{"compound": "PuB2C", "space_group": "R-3m", "system": "+3% biaxial strain in the (10-10) plane", "experimental value": "unstrained PuB2C (ThB2C-type rhombohedral, R-3m): a = 6.509, c = 10.818 Å (single crystal, 295 K, hexagonal setting, single-crystal X-ray diffraction)", "method": "DFT-PBEsol", "lattice constant c [Å]": 10.93, "density [g/cm³]": 10.11, "mean distance to the nearest neighbour [Å]": 1.746, "shortest distance from B to its first shell of neighbours [Å]": 1.486, "longest distance from B to its first shell of neighbours [Å]": 1.511, "strain normal to the (10-10) plane [%]": -1.162}
{"compound": "HfSnMo2O10", "space_group": "P-1", "method": "r²SCAN+D3(BJ)", "electron effective mass [m_e]": 1.74}
{"compound": "Mn3Al4", "space_group": "I4/mmm", "method": "DFT (r2SCAN)", "density [g/cm³]": 4.503, "mean distance to the nearest neighbour [Å]": 2.605, "lattice constant a [Å]": 3.074, "lattice constant c [Å]": 21.28, "mean distance from the Mn site to its first shell of neighbours [Å]": 2.651}
{"compound": "CrVO4-type gallium phosphate", "space_group": "Cmcm", "system": "keeping the AlPO4 lattice", "experimental value": "unstrained GaPO4 (quartz type, P3121): refractive index = 1.603 (at 589 nm)", "method": "G0W0+BSE", "refractive index at 589 nm with excitons": 1.783}